orthorhombic Th2S3 in #62 / OFR2 / E_f: -2.10 eV/atom [measured: formation enthalpy -258.6 kcal/mol (298 K, solution calorimetry)]
AuCu3-type UAl3 / revPBE / E_f: -0.17 eV/atom [measured: formation enthalpy -105.5 kJ/mol, or -0.2734 eV/atom (cubic, 298 K)]
hexagonal GdAgGe in #189 / optB88-vdW / E_f: -0.66 eV/atom
CsCl-type TlBr in Pm-3m / optB86b-vdW / E_f: -0.85 eV/atom [measured: formation enthalpy -173.2 kJ/mol, or -0.8975 eV/atom (298.15 K)]
monoclinic Rb4Ge(P2S6)2 in #15 / HSE06 hybrid DFT / E_f: -0.75 eV/atom
orthorhombic CsYZnSe3 in #63 / optB86b-vdW / E_f: -1.48 eV/atom
PdTe2 in P-3m1 / r2SCAN, corrected for spin-orbit coupling / E_f: -0.33 eV/atom [measured: formation enthalpy -75.75 kJ/mol (298.15 K, solution calorimetry)]
orthorhombic Pd2Ga in #62 / revTPSS / E_f: -0.70 eV/atom [measured: formation enthalpy -193.2 kJ/mol (powder, direct synthesis calorimetry)]